## Ga₃AlAs₃Bi (Amm2)
r2SCAN results
mean atomic volume: 24.9 Å³/atom

## ordered Ge₀.₅Si₀.₅O₂ (P6̄m2), at p = 4 GPa
PET-OMAD-S (machine-learned potential) results
mean atomic volume: 18.4 Å³/atom

## Nd₂Cr₁₂AsP₆ (Pm)
PBE results
mean atomic volume: 14.1 Å³/atom

## 4H-carborundum, starting from the P63mc structure
GFN1-xTB (tight binding) results
mean atomic volume: 11.3 Å³/atom
observed: SiC (R3m): volume 10.35 Å³/atom (diffraction)